Calculations on ZrTaV$_4$ (No. 8) with HSE06 hybrid DFT yield an electronic density of states near the Fermi level (within about 0.4 eV) of 1.181 states/eV per atom.
Calculations on NbBi6O12 (R-3) with r2SCAN meta-GGA yield an E$_f$ of -1.6 eV atom⁻¹.
As measured, Co3P2O8 (P21/c) has a volume of 11.17 Å³/atom (diffraction). With DFT (PBEsol), we obtain for Co$_3$P$_2$O$_8$ (No. 64) a mean atomic volume of 10 Å^3/atom.
With DFT (PBEsol), we obtain for Nb$_2$Co (No. 164) (ε$_{biax}$ = -3% in the (0001) plane) a mean atomic volume of 15 Å^3/atom.